First-principles data

Ag3PO4 (space group Ccc2) by DFT-r2SCAN -> volume per atom 14 Å3/atom [experiment: Ag3PO4 (P-43n): volume = 13.68 Å³/atom (diffraction)]
Na2CrNbO4 (space group P6_3/mmc) by DFT-r2SCAN -> volume per atom 10 Å3/atom
LaNi4Si4 (space group Cmcm) by DFT-r2SCAN -> volume per atom 14 Å3/atom
BaZn2Ge2O7 (space group Cmcm) by DFT-r2SCAN -> volume per atom 15 Å3/atom
CeMgF6 (space group P21/c) by r2SCAN+U -> volume per atom 16 Å3/atom
RbLa2AgSe4 (space group R-3m) by r2SCAN+rVV10 -> volume per atom 30 Å3/atom
Bi5Se2S3I5 (space group Cm) by r2SCAN+D4 -> volume per atom 34 Å3/atom
Na6Bi2Cl (space group P6_3/mcm), no spin by DFT-r2SCAN -> volume per atom 29 Å3/atom